Task: estimate the r2SCAN+rVV10 with HSE06 band edges result for a strontium-site vacancy (V(Sr)) in ordered Sr0.5Ca0.5Te0.5Se0.5 (R3m, #160).
Answer: luminescence band width at 300 K for capture of an electron by the defect with charge -1 0.33 eV

Task: estimate the r2SCAN+rVV10 result for the CaAs(0001) surface (P-62m, #189) (terminated by 2 As over 3 Ca).
Answer: work function 4.5 eV

Task: estimate the r²SCAN result for the GdZnAsO(101) surface (P4/nmm, #129) (terminated by As over ZnO).
Answer: height of occupied surface states above the valence-band maximum (VBM) 0.27 eV and azimuthally averaged tensile surface stress 1.0 N/m

Task: estimate the r²SCAN result for the KYO2(0001) surface (R-3m, #166) (terminated by half a layer of K over O) (remark: The ionisation energy lies outside the usual range, so it may be wrong).
Answer: perpendicular relaxation of the outermost potassium atoms away from the slab's central plane -0.30 Å

Q: What does r2SCAN with HSE06 band edges give for silicon replacing antimony (Si(Sb)) in Sr2RhSbO6 (P21/c, #14) (Δμ at the growth limit of lowest defect ΔHf)?
A: The defect formation energy of the 0 charge state for EF at the valence band edge is 3.82 eV and the defect formation energy of the -1 charge state for EF at the valence band edge is 3.94 eV.

Q: What does r²SCAN give for the EuRhGe3(001) surface (I4mm, #107) (terminated by half a layer of Eu over Rh)?
A: The work function is 2.6 eV.

Q: What does r²SCAN give for a self-trapped electron polaron in Ba2Bi2O7 (Imma, #74) (remark: no self-trapped carrier was found)?
A: The self-trapping energy is 0.00 eV.

Task: estimate the r2SCAN with HSE06 band edges result for interstitial H in Ga2Al2As2O9 (Pbam) (in the growth that favours it most).
Answer: E_form (EF at midgap) 0.74 eV

Task: estimate the HSE result for the AgNbO(SeO3)2(100) surface (Cmcm, #63) (terminated by Se over O, from the bulk band edges).
Answer: electron affinity (EA) 3.0 eV

Q: What does r²SCAN give for the RuAl6(110) surface (Cmcm, #63) (terminated by Al over 2 Al)?
A: The azimuthally averaged tensile surface stress is 2.6 N/m.

Q: What does r²SCAN give for the Ca2PdPtSn4(100) surface (Amm2, #38) (terminated by Sn over CaPt)?
A: The work function is 4.1 eV.

Q: What does HSE give for a random mixed crystal of (Y0.104La0.896)2O3 (Ia-3, #206)?
A: The calculated band gap Eg is 5.0 eV.

Task: estimate the HSE result for an interstitial hydrogen atom (H(i)) in CuNbO3 (C2/m, #12).
Answer: transition level ε(+1/0) measured from the VBM 1.63 eV and transition level ε(+1/0) measured down from the CBM 0.58 eV

Q: What does r2SCAN+U give for Ca2CrSbO6 (P21/c)?
A: The magnetic moment per atom is 0.3 Bohr magnetons per atom.
When Ca2CrSbO6 (P21/c) is measured, the saturation moment per atom is 0.235 μB (polycrystal, 2 K, magnetization).

Q: What does r2SCAN+rVV10 give for CrPSeS3 (C2/m, #12)?
A: The net magnetisation M of the isolated layer is 3 μB per formula unit, the geometric thickness of one layer (without vdW radii) is 3.62 Å, the layer strain upon isolation from the bulk is 0.0 %, the bulk interlayer spacing is 6.16 Å and the closest atomic contact between neighboring layers is 3.69 Å.

Q: What does r²SCAN give for the PtAg3(110) surface (Pm-3m, #221) (terminated by half a layer of PtAg over 2 Ag)?
A: The surface energy γ is 1.3 J m⁻².